DFT results

Q: What does DFT (r2SCAN) give for rhombohedral MgZn<sub>4</sub>O<sub>5</sub> (space group R3m, no. 160) (remark: without LO-TO splitting)?
A: The top zone-centre optical mode is 624 cm^-1.

Q: What does DFT (r2SCAN) give for AuInS2 (space group P-4m2) (remark: without LO-TO splitting)?
A: The top zone-centre optical mode is 292 cm^-1.

Task: estimate the r2SCAN+rVV10 result for 2H-SnS<sub>2</sub> (uniaxially strained by -0.8% along [11-20]).
Answer: theoretical energy gap 1.73 eV
Measurements on unstrained SnS2 (2H polytype, hexagonal layered, P-3m1) find a band gap of 2.25 eV (single crystal, 300 K, FTIR optical absorption).

Q: What does DFT (r2SCAN) give for ZnTe (space group F-43m) (remark: without LO-TO splitting)?
A: The top zone-centre optical mode is 176 cm^-1.
Measurements on ZnTe (F-43m) find a highest zone-centre phonon of 176.8 cm⁻¹ (inelastic neutron scattering at room temperature).